Calculated properties

Crystal	Space group	System	Method	Formation energy [eV per atom]	observed
CaAl₂Se₄	#70	-	DFT-HSE06	-1.37	-
NiCoO₃	#2	-	r2SCAN+U	-1.04	-
Sb₂O(SO₄)₂	#92	-	r2SCAN+rVV10	-1.45	-
ThZr₇O₈Se₈	#146	-	r2SCANh	-2.72	-
Zr₃₆Pb₁₂SiO₁₂	#1	no spin	DFT-r2SCAN	-1.24	-
Ca23GaZr4O32	Cm	-	r2SCAN0	-3.26	-
ScPd	#221	-	DFT-r2SCAN	-0.91	formation enthalpy -178 kJ/mol (give or take 0.023, by direct synthesis calorimetry)
AlGeSe₃	#162	-	r2SCAN+rVV10	-0.62	-
K₂CeMnO₄	#13	-	r2SCAN+U	-2.49	-
SrV₃O₆	#71	-	DFT-r2SCAN	-2.69	-
Sr2SmNbO6	P21/c	-	DFT-HSE06	-3.14	-
Sc6F	P-31m	no spin	DFT-r2SCAN	-0.72	-
Th₅Cu₆	#65	-	DFT-r2SCAN	-0.14	-
half-Heusler LiZnN	-	-	DFT-r2SCAN	-0.39	formation enthalpy -137 kJ/mol (powder, high-temperature oxide melt drop solution calorimetry)
alpha-SrCN₂	-	-	r2SCAN+rVV10	-1.01	SrCN2 (phase not stated): formation enthalpy -72.5 kcal/mol (298 K)
U₂O₅	#55	-	DFT-r2SCAN	-3.49	-